formula, space group, experiment, functional, result
thallium silver telluride TlAgTe, Pnma, -, r2SCAN+rVV10, field gradient Vzz (Tl) 3.11 ×10²¹ V/m²; field gradient's asymmetry (Tl) 0.65; field gradient Vzz (Ag) 4.92 ×10²¹ V/m²; field gradient's asymmetry (Ag) 0.22; field gradient Vzz (Te) -7.96 ×10²¹ V/m²; field gradient's asymmetry (Te) 0.08
rhodium bismuth antimonide RhBiSb, P2₁/c, -, r²SCAN, resistivity times mean free path along worst axis 42.6 ×10⁻¹⁶ Ω m²
Al2O3, P2/c, Al2O3 (phase not stated): band gap = 8.8 eV, HSE, theoretical band gap with spin-orbit coupling 6.30 eV
Co-Sn compound CoSn, Pnma, -, r²SCAN, elastic constant (C11) 166 GPa; elastic constant (C12) 93.2 GPa; elastic constant (C13) 110 GPa; elastic constant (C22) 133 GPa; elastic constant (C23) 60.3 GPa; elastic constant (C33) 123 GPa
barium gadolinium indium selenide Ba₂GdInSe₅, Cmc2₁, -, r2SCAN+rVV10, distance to the next valence band of its spin 0.00 eV
strontium indium tantalum oxide Sr₂InTaO₆, I4/m, "Sr2InTaO6 (P21/c): band gap = 3.84 eV (powder, diffuse reflectance)", GW (G₀W₀@r2SCAN), theoretical band gap 6.56 eV
scandium aluminum tin carbide Sc₂AlSnC, P4/mmm, -, r²SCAN, mean interband ε2 from 800 to 2500 nm 16
strontium calcium phosphide Sr₂Ca₃P₄, P2₁/c, -, r²SCAN, electron mass (along b) 0.64 m_e; electron mass (along c) 0.71 m_e; electron mass (normal to the bc plane) 9.5 m_e
triiron aluminide, P4/mmm, -, r²SCAN, field gradient Vzz (Al) -0.88 ×10²¹ V/m²; field gradient's asymmetry (Al) 0.00; quadrupole coupling size (Al) 3.12 MHz; highest NQR line (Al) 0.937 MHz
cadmium nickel protactinium oxide Cd₂NiPaO₆, C2/m, -, HSE, sizes of the largest moments within atomic spheres (Ni) 0.91 μB
Sr2GaSnP, P21/m, -, r2SCAN+rVV10, mean Bader charge (Sr) 1.42 e; mean Bader charge (Ga) -0.10 e; mean Bader charge (Sn) -1.12 e; mean Bader charge (P) -1.62 e
CsCr(AsO₄)₂, C2/m, -, HSE, theoretical band gap 1.13 eV
Ca-Y-Au compound CaY₅Au₆, Cmmm, -, r²SCAN, interband ε2 (0.5 eV) 73; interband ε2 (0.75 eV) 44; interband ε2 (1 eV) 20; interband ε2 (1.25 eV) 10; interband ε2 (1.5 eV) 6.1; interband ε2 (2 eV) 5.2
K3HTe, Pm-3m, -, r2SCAN+rVV10, volume 29.6 Å³/atom
AlTi4Se8, F-43m, -, r²SCAN, energy of formation -1.29 eV/atom
alpha-hafnium metal, -, bulk modulus = 110 GPa (hexagonal), r²SCAN, bulk modulus 111 GPa
hafnium titanium cobalt telluride Hf₃Ti₃CoTe₂, P-62m, -, r²SCAN, colour CIELAB (L*) 77; colour CIELAB (a*) 1; colour CIELAB (b*) 6; colour CIELAB (C*) 6
Ga-Sn-Bi compound GaSn₂Bi, R3m, -, r2SCAN+rVV10, interband ε2 (3 eV) 11; interband ε2 (5 eV) 3.1
beryllium manganese protactinium oxide BeMnPaO₅, C2/c, -, r2SCAN+U, quadrupole coupling size (Mn) 65.8 MHz; highest NQR line (Mn) 19.6 MHz
Sr3LaV4O12, I4/m, -, HSE, theoretical band gap 0.30 eV
NaCrP₂S₆, P2₁/c, -, HSE, theoretical least direct gap 2.86 eV
francium gallium oxide Fr₃GaO₃, C2/m, -, HSE, theoretical least direct gap 3.54 eV; theoretical band gap with spin-orbit coupling 3.50 eV; theoretical least direct gap with spin-orbit coupling 3.53 eV
cobalt chromium nitride CoCrN₂, R3m, -, r²SCAN, nearest neighbours (Cr–N) 1.82 Å; nearest neighbours (Co–N) 1.87 Å
CsCdAs, P4/nmm, -, r2SCAN+rVV10, hole mass (in the ab plane) 0.34 m_e; hole mass (along c) 3.6 m_e